HSE06 hybrid DFT gives GePb3Si10 [R3m] a computed band gap of 0.00 eV.
HSE06 hybrid DFT gives HfMg2O8SnZn2 [C2/m] a computed band gap of 4.36 eV.
GW (G0W0 from HSE06) predicts that MgHgC4N4S4 [I-4] has a computed band gap of 4.92 eV.
HSE06 hybrid DFT predicts that ordered AlP0.25As0.25Sb0.5 [Amm2] has a computed band gap of 1.30 eV.
AM05 predicts that Ga2Al3P2Sb3 [R3m] (at 1.5 GPa) has a computed band gap of 0.42 eV.
DFT (PBEsol) predicts that OsV [Pm-3m] has a computed band gap of 0.00 eV.
GW (G0W0 from PBEsol) predicts that ordered Ga0.5Al0.5As [Cm] has a computed band gap of 1.70 eV.
TPSS gives ordered Hf0.5Ti0.5S2 [Pmn21] a computed band gap of 0.50 eV.
SCAN0 predicts that As2S6Ti [R3] has a computed band gap of 3.09 eV.
In experiments on AsLaOZn (phase not stated), the band gap is 1.5 eV (approximate). HISS gives AsLaOZn [R-3m] a computed band gap of 1.99 eV.
DFT-LDA predicts that ordered MoS0.5Te1.5 [P-3m1] (-1% biaxial strain in the (0001) plane) has a computed band gap of 0.00 eV.
rev-vdW-DF2 gives InSnSb [P3m1] a computed band gap of 0.00 eV.
TASK predicts that AsIn6P4Sb [Cm] has a computed band gap of 0.61 eV.
As measured, unstrained BN (hexagonal, P63/mmc) has a band gap of 5.9 eV (direct). revM11 predicts that w-BN [P63mc] (-1% biaxial strain in the (11-20) plane) has a computed band gap of 11.89 eV.
As measured, CCuNS (R3m) has a band gap of 3.6 eV (beta, hexagonal (rhombohedral), powder, UV-visible absorption). DD-RSH-CAM gives β-CCuNS [R3m] a computed band gap of 4.73 eV.
MS0 predicts that L12 Pd3Pt [Pm-3m] has a computed band gap of 0.00 eV.
HISS gives Ga2Rh2Y [Fmmm] a computed band gap of 0.00 eV.
When SrSnP2O8 (phase not stated) is measured, the optical gap is 3.76 eV (UV absorption edge, UV-Vis absorption). DFT (PBEsol) predicts that SrSnP2O8 [P-3] (remark: doubtful) has a computed band gap of 3.86 eV.
Experimentally, In0.5Al0.5N (alloy, wurtzite, P63mc) has an optical gap of 2.56 eV (film, sputtered on sapphire, degenerate n-type 10^20-10^21 cm-3, Burstein-Moss shifted). GLLB-SC predicts that ordered In0.5Al0.5N [R-3m] (+1.6% biaxial strain in the (11-20) plane) has a computed band gap of 2.84 eV.
HSE06 hybrid DFT predicts that CaCl6GeNa2 [R3] (-2.25% biaxial strain in the (0001) plane) has a computed band gap of 5.04 eV.
Experimentally, O3W (hexagonal, P6/mmm) has an optical gap of 3.17 eV (nanostructure, hydrothermal nanosheet film grown with 20% ethanol, UV-Vis Tauc plot). HSE06 hybrid DFT predicts that h-O3W [P6/mmm] has a computed band gap of 1.78 eV.
optB86b-vdW gives CrF6Pb [R-3] (on the lattice of PbMoF6) a computed band gap of 0.00 eV.
DFT-LDA gives Ir3RuSr8 [Pm-3m] a computed band gap of 0.00 eV.
HISS predicts that LaPd2Si [R-3m] has a computed band gap of 0.00 eV.